RuWO5 in I4mm by PBEsol → atomic volume 16.8 Å3/atom
Cs₂Co₃O₄ in C2/c by PBE+U → atomic volume 17.3 Å3/atom
TlTaS3 in Pnma, +0.75% uniaxial strain along [100] by r2SCAN → atomic volume 23.8 Å3/atom [experiment: unstrained TlTaS3 (Pnma): volume = 22.97 Å³/atom (diffraction)]
AlBNAs in P6̄m2, +0.5% biaxial strain in the (0001) plane by LDA → atomic volume 15.2 Å3/atom
Mg₂Ni₅B₂Ge in P4/mbm by PBE → atomic volume 11.2 Å3/atom
Mg₄CePtAg₂ in R3̄m, -0.5% uniaxial strain along [11-20] by PET-OMat-S (machine-learned potential) → atomic volume 22.5 Å3/atom
Ba₂TiTaO₆ in P4/mmm by MACE-MPA-0 (machine-learned potential) → atomic volume 13.8 Å3/atom
ordered InTe₀.₅S₀.₅ in Ima2 by SevenNet-0 (machine-learned potential) (remark: doubtful: it relaxed to a cell whose proportions differ from the given one's by over 8%) → atomic volume 31.5 Å3/atom
ZrTa2IrCo8 in Cm by PBE → atomic volume 12.7 Å3/atom
NiCu3 in R-3m by PBE → atomic volume 11.6 Å3/atom
VN in Fm3̄m, at 10 GPa by revTPSS → atomic volume 8.4 Å3/atom [experiment: VN (Fm-3m) at ambient pressure: volume = 8.79 Å³/atom (diffraction)]
Ge₂SiN₄ in Cc, at 8 GPa by PBEsol → atomic volume 10.4 Å3/atom